r²SCAN+D3 predicts that Sr(NO3)2 [Pa-3] (remark: of the electrons alone, at long wavelengths) has a refraction index of 1.58 and a n_max − n_min of 0.000. Experimentally, Sr(NO3)2 (Pa-3) has a refractive index of 1.586 (single crystal, at 589 nm).
r2SCAN gives orthorhombic iodine (remark: of the electrons alone, at long wavelengths) a refraction index of 3.00 and a n_max − n_min of 2.32. As measured, I (Cmce) has a refractive index of 3.34 (at 1800 nm).
LDA gives wurtzite AlN [P63mc] (remark: of the electrons alone, at long wavelengths) a refraction index of 2.11 and a n_max − n_min of 0.0523. As measured, it has a refractive index of 2.043 (extrapolated to infinite wavelength).
PBE gives BaMnO3 [P63mc] (remark: of the electrons alone, at long wavelengths) a refraction index of 2.38 and a n_max − n_min of 0.786.
PBEsol predicts that zincblende cadmium telluride [F-43m] (structure relaxed with r2SCAN+rVV10) (remark: on the structure from r²SCAN+rVV10, of the electrons alone, at long wavelengths) has a refraction index of 3.02 and a n_max − n_min of 0.000. Experimentally, it has a refractive index of 2.69 (single crystal, typical value).
B3LYP predicts that orthorhombic cesium lead bromide (remark: of the electrons alone, at long wavelengths) has a refraction index of 1.92 and a n_max − n_min of 0.0154.
r²SCAN+rVV10 with independent particles and G0W0's gap gives tetragonal zinc tin antimonide [I-42d] (structure relaxed with r2SCAN+rVV10) (remark: at long wavelengths) a refraction index of 4.03 and a n_max − n_min of 0.0513.
PBE predicts that alpha-Bi2O5Se [Aem2] (remark: of the electrons alone, at long wavelengths) has a refraction index of 2.23 and a n_max − n_min of 0.165.
r²SCAN0 gives chalcopyrite cadmium silicon arsenide [I-42d] (remark: of the electrons alone, at long wavelengths) a refraction index of 3.10 and a n_max − n_min of 0.0247.
r²SCAN+U with independent particles and HSE06's gap, at 589 nm gives rhombohedral cobalt titanate [R-3] (r2SCAN+U relaxed structure) a refraction index of 2.37 and a n_max − n_min of 0.149.
r²SCAN+D3 gives 7M weberite calcium pyrotantalate (remark: of the electrons alone, at long wavelengths) a refraction index of 2.07 and a n_max − n_min of 0.0115.
r²SCAN+rVV10 gives α-cesium chloride [Pm-3m] (remark: of the electrons alone, at long wavelengths) a refraction index of 1.67 and a n_max − n_min of 0.000. Measurements on it find a refractive index of 1.61.
HSE06 gives zincochromite (zinc chromite) (geometry optimized with r2SCAN) (remark: on the structure from r²SCAN, of the electrons alone, at long wavelengths) a refraction index of 2.09 and a n_max − n_min of 0.000.
PBE0 gives Ba3Sr2Ti5O15 [C2/m] (remark: of the electrons alone, at long wavelengths) a refraction index of 2.30 and a n_max − n_min of 0.00338. As measured, Ba0.6Sr0.4TiO3 (alloy, Pm-3m) has a refractive index of 2.25 (film, at 800 nm, Mn-doped).
r²SCAN+D3 gives LiMgVO4 [Cmcm] (remark: of the electrons alone, at long wavelengths) a refraction index of 1.85 and a n_max − n_min of 0.0222.
B3LYP gives wurtzite cadmium selenide [P63mc] (remark: of the electrons alone, at long wavelengths) a refraction index of 2.51 and a n_max − n_min of 0.0181. Experiment gives CdSe (P63mc) a refractive index of 2.65 (at 589 nm) and a size of the birefringence of 0.019 (wurtzite, single crystal).
PBE+D3 gives orthorhombic bismuth tantalate [Pnna] (remark: of the electrons alone, at long wavelengths) a refraction index of 2.42 and a n_max − n_min of 0.0925.
r²SCAN+D3 predicts that 2H-SnS2 [P-3m1] (remark: of the electrons alone, at long wavelengths) has a refraction index of 2.59 and a n_max − n_min of 0.459. Measurements on SnS2 (P-3m1) find a refractive index of 2.72 (CdI2 type, single crystal, at 2100 nm, in the basal plane, 300 K, reflectivity) and a size of the birefringence of 0.69 (CdI2 type, single crystal, at 690 nm).
PBEsol gives rocksalt magnesium oxide (geometry optimized with r2SCAN) (remark: on the structure from r²SCAN, of the electrons alone, at long wavelengths) a refraction index of 1.80 and a n_max − n_min of 0.000. When it is measured, the refractive index is 1.74 (at 589 nm).
r²SCAN0 predicts that monoclinic Ca2H2Mg5O24Si8 [C2/m] (remark: of the electrons alone, at long wavelengths) has a refraction index of 1.58 and a n_max − n_min of 0.0260. Measurements on it find a refractive index of 1.622 (tremolite, at 589 nm, single value for birefringent mineral) and a size of the birefringence of 0.028 (tremolite, single crystal, at 589 nm, maximum birefringence).
revPBE predicts that MgAl2O4 spinel [Fd-3m] (remark: of the electrons alone, at long wavelengths) has a refraction index of 1.76 and a n_max − n_min of 0.000. As measured, it has a refractive index of 1.717 (spinel, single crystal, at 589 nm).
revPBE+D3 predicts that orthorhombic perovskite samarium scandate (remark: of the electrons alone, at long wavelengths) has a refraction index of 2.19 and a n_max − n_min of 0.0621. In experiments on SmScO3 (Pnma), the refractive index is 2.07 (film, ellipsometry at 400 nm).
PBE+D3 gives orthorhombic CuGeO3 [Pmma] (remark: of the electrons alone, at long wavelengths) a refraction index of 2.38 and a n_max − n_min of 0.750.
r2SCAN predicts that wolframite-type magnesium tungstate [P2/c] (geometry optimized at the r²SCAN-D4 level) (remark: of the electrons alone, at long wavelengths) has a refraction index of 2.03 and a n_max − n_min of 0.212. Experiment gives it a refractive index of 1.988 (at 633 nm, least principal value, prism coupler).
HSE06 predicts that chalcopyrite copper gallium sulfide [I-42d] (remark: of the electrons alone, at long wavelengths) has a refraction index of 2.52 and a n_max − n_min of 0.00113. When it is measured, the refractive index is 2.67 (chalcopyrite) and the size of the birefringence is 0.0057 (ne < no).
r²SCAN0 gives scheelite strontium tungstate (remark: of the electrons alone, at long wavelengths) a refraction index of 1.77 and a n_max − n_min of 0.00499. In the lab, it shows a refractive index of 1.9267 (scheelite, single crystal, at 435.8 nm, in the basal plane, minimum deviation prism).
HSEsol predicts that ReO3-type scandium fluoride (remark: of the electrons alone, at long wavelengths) has a refraction index of 1.43 and a n_max − n_min of 0.000. Measurements on it find a refractive index of 1.401 (at 589 nm, only one index listed).
revPBE+D3 predicts that griceite (lithium fluoride) (remark: of the electrons alone, at long wavelengths) has a refraction index of 1.43 and a n_max − n_min of 0.000. Experimentally, it has a refractive index of 1.39 (average index).
LDA predicts that gamma(H)-Bi2MoO6 (remark: of the electrons alone, at long wavelengths) has a refraction index of 2.46 and a n_max − n_min of 0.0473.
HSE06 gives rocksalt barium selenide (structure relaxed with r2SCAN+rVV10) (remark: on the structure from r²SCAN+rVV10, of the electrons alone, at long wavelengths) a refraction index of 2.17 and a n_max − n_min of 0.000. Experiment gives it a refractive index of 2.268 (B1, at 589 nm).
r2SCAN gives cubic Bi12GeO20 [I23] (geometry optimized at the r²SCAN-D4 level) (remark: of the electrons alone, at long wavelengths) a refraction index of 2.40 and a n_max − n_min of 0.000. In the lab, it shows a refractive index of 2.545 (single crystal, at 633 nm).
PBE predicts that rhombohedral lithium molybdate [R-3] (remark: of the electrons alone, at long wavelengths) has a refraction index of 1.68 and a n_max − n_min of 0.00616.